TiSi5C6 (space group P3m1) was studied in PBE, where its cell volume per atom equals 10.9 Å³/atom.
Ga3AlN3As (space group P3m1) was studied in MACE-MPA-0 (machine-learned potential), where its cell volume per atom equals 13.7 Å³/atom.
Ge2Si3 (space group R-3m) (+1.5% biaxial strain parallel to (11-20)) was studied in Tersoff (force field), where its cell volume per atom equals 21.5 Å³/atom.
FeCo6Pt7 (space group P4/mmm) was studied in PET-OMat-S (machine-learned potential), where its cell volume per atom equals 13.5 Å³/atom.
Within MACE-MPA-0 (machine-learned potential), Cu7Zn (space group P2/m) (uniaxial strain ε = -2% along [100]) is found to have a cell volume per atom of 12.2 Å³/atom.
Pb2ZrNbO6 (space group P4mm) (-1.2% biaxial strain parallel to (001)) was studied in SevenNet-l3i5 (machine-learned potential), where its cell volume per atom equals 14.6 Å³/atom.
Within PBE, wurtzite AlN (space group P63mc) is found to have a cell volume per atom of 10.7 Å³/atom. When it is measured, the volume is 10.43 Å³/atom (diffraction).
GaNbCGe (space group R3m) was studied in SevenNet-l3i5 (machine-learned potential), where its cell volume per atom equals 17.3 Å³/atom.